Computed values

According to PBEsol, a Cd atom occupying a Cu lattice site (Cd_Cu) in TiCoPtCu (Pmmm, no. 47) (substitution level 1/8) has an a of 3.515 Å, a b-axis length of 3.760 Å, a cell parameter along the c axis of 3.918 Å, an average nearest-neighbor distance at the 12-coordinate dopant site of 2.711 Å and a volumetric strain based on volume per atom of 1.955 %.
At the PBEsol level, a (110)-oriented film of ordered InP0.5Sb0.5 (with a thickness of about 9 Å) shows an a of 7.556 Å, a b-axis length of 7.556 Å, an average nearest-neighbor distance ⟨dNN⟩ of 2.602 Å and a vertical distance between the top and bottom atoms of 7.232 Å.
According to r2SCAN, In substituting for Al in Sc9ZrAl2 (P4/mmm) (1 in 4) has an a of 4.480 Å, a cell parameter along the c axis of 13.66 Å, an average nearest-neighbor distance at the 12-coordinate dopant site of 3.198 Å and a volumetric strain based on volume per atom of 1.074 %.
At the r2SCAN level, a Sn atom occupying an Al lattice site (Sn_Al) in Ni4Cu3Al (Pmm2, no. 25) (substitution level 1/4) shows an a of 2.592 Å, a b-axis length of 8.110 Å, a cell parameter along the c axis of 4.320 Å, an average nearest-neighbor distance at the 12-coordinate dopant site of 2.574 Å and a volumetric strain based on volume per atom of 2.153 %.
At the r2SCAN level, a Li atom occupying a Hg lattice site (Li_Hg) (site 2 of 2) in ordered Cd0.5Hg0.5Te (P3m1, no. 156) (substitution level 1/8) shows an a of 4.611 Å, a cell parameter along the c axis of 15.17 Å, an average nearest-neighbor distance at the 4-coordinate dopant site of 2.742 Å and a volumetric strain based on volume per atom of -1.318 %.
According to r2SCAN, CaCu3 (R-3m, no. 166) has an a of 4.126 Å and a cell parameter along the c axis of 14.72 Å.
According to r2SCAN, a Se atom occupying a P lattice site (Se_P) (next to 2 Ga and 2 In) in ordered In0.2Ga0.4Al0.4P (I-4m2, no. 119) (10% Se doping) has an a of 3.945 Å, a cell parameter along the c axis of 27.95 Å, an average nearest-neighbor distance at the 4-coordinate dopant site of 2.613 Å and a volumetric strain based on volume per atom of 1.591 %.
According to r2SCAN, a free-standing 2D crystal of Mn2CoO6 has an a of 4.905 Å and a vertical distance between the top and bottom atoms of 1.892 Å.
According to r2SCAN, La2Pd4InGe3 (P-4m2) has an a of 4.377 Å and a cell parameter along the c axis of 10.55 Å.
At the r2SCAN level, a Sn atom occupying an In lattice site (Sn_In) (site 1 of 2) in ordered In0.5Ga0.5P (Cm, no. 8) (25% Sn doping) shows an a of 13.23 Å, a b-axis length of 4.004 Å, a cell parameter along the c axis of 7.088 Å, an average nearest-neighbor distance at the 4-coordinate dopant site of 2.583 Å and a volumetric strain based on volume per atom of 1.166 %.
At the r2SCAN level, a Si atom occupying a Ga lattice site (Si_Ga) in AuCu2GaTe4 (I-42m, no. 121) (substitution level 1/4) shows an a of 6.042 Å, a cell parameter along the c axis of 11.91 Å, an average nearest-neighbor distance at the 4-coordinate dopant site of 2.573 Å and a volumetric strain based on volume per atom of -0.398 %.
At the r2SCAN level, MgHfBi (P4/nmm, no. 129) shows an a of 4.354 Å, a cell parameter along the c axis of 7.559 Å, a ρ of 9.541 g/cc, an average nearest-neighbor distance ⟨dNN⟩ of 3.022 Å and a shortest nearest-neighbor distance of 2.994 Å.
At the r2SCAN level, a Ge atom occupying a C lattice site (Ge_C) (3-fold site) in CsC2N5 (C2/c, no. 15) (25% Ge doping) shows an a of 8.468 Å, a b-axis length of 11.68 Å, a cell parameter along the c axis of 7.016 Å, an average nearest-neighbor distance at the 3-coordinate dopant site of 1.825 Å and a volumetric strain based on volume per atom of 6.851 %.
According to r²SCAN+D3(BJ), a Mg atom occupying a Ni lattice site (Mg_Ni) in O1-nickel(IV) oxide (P-3m1, no. 164) (substitution level 1/9) has an a of 2.807 Å, a cell parameter along the c axis of 4.201 Å, an average nearest-neighbor distance at the 6-coordinate dopant site of 1.999 Å and a volumetric strain based on volume per atom of -2.029 %.
According to r²SCAN+D3(BJ), Ga6TeSe2S3 (P3m1, no. 156) has an a of 3.725 Å and a cell parameter along the c axis of 23.84 Å.
At the r2SCAN level, an Ag atom occupying a Ni lattice site (Ag_Ni) in D019 Ni3In (5.56% Ag doping) shows an a of 5.331 Å, a cell parameter along the c axis of 4.220 Å, an average nearest-neighbor distance at the 12-coordinate dopant site of 2.681 Å and a volumetric strain based on volume per atom of 2.232 %.
According to PBEsol, LaY5Sb6 (C2/m, no. 12) has an a of 7.563 Å, a b-axis length of 13.10 Å and a cell parameter along the c axis of 7.562 Å.
At the r2SCAN level, a Ge atom occupying an As lattice site (Ge_As) (site 3 of 3) in La2Rh3NiAs4 (P-4m2, no. 115) (12.5% Ge doping) shows an a of 4.375 Å, a cell parameter along the c axis of 9.633 Å, an average nearest-neighbor distance at the 5-coordinate dopant site of 2.502 Å and a volumetric strain based on volume per atom of 0.277 %.
According to PBEsol, Zr2PdZn2 (P4/mbm) has an a of 6.680 Å, a cell parameter along the c axis of 3.867 Å, a ρ of 8.077 g/cc, an average nearest-neighbor distance ⟨dNN⟩ of 2.584 Å and a shortest nearest-neighbor distance of 2.457 Å.
According to r2SCAN, Cr substituting for V in HfVF6 (Fm-3m) (1 in 4) has an a of 8.134 Å, an average nearest-neighbor distance at the 6-coordinate dopant site of 2.069 Å and a volumetric strain based on volume per atom of 0.367 %.
According to r²SCAN+D3(BJ), ordered Hf0.5Ti0.5Te2 (P2/m, no. 10) has an a of 6.651 Å, a b-axis length of 3.878 Å and a cell parameter along the c axis of 6.723 Å. Experiment gives it c = 6.578 Å (X-ray diffraction, on the paper's own axes).
At the r2SCAN level, W substituting for Ag in AgGaTe2 (I-42d) (1 in 8) shows an a of 6.336 Å, a cell parameter along the c axis of 12.31 Å, an average nearest-neighbor distance at the 4-coordinate dopant site of 2.603 Å and a volumetric strain based on volume per atom of 0.565 %.
At the r²SCAN+D3(BJ) level, Bi substituting for As in Sb3AsSe6 (P21/m) (1 in 4) shows an a of 11.84 Å, a b-axis length of 3.947 Å, a cell parameter along the c axis of 12.46 Å, an average nearest-neighbor distance at the 3-coordinate dopant site of 2.830 Å and a volumetric strain based on volume per atom of 0.581 %.
According to r2SCAN, Mg3Ga13 (Amm2, no. 38) has an a of 8.247 Å, a b-axis length of 8.301 Å and a cell parameter along the c axis of 8.399 Å.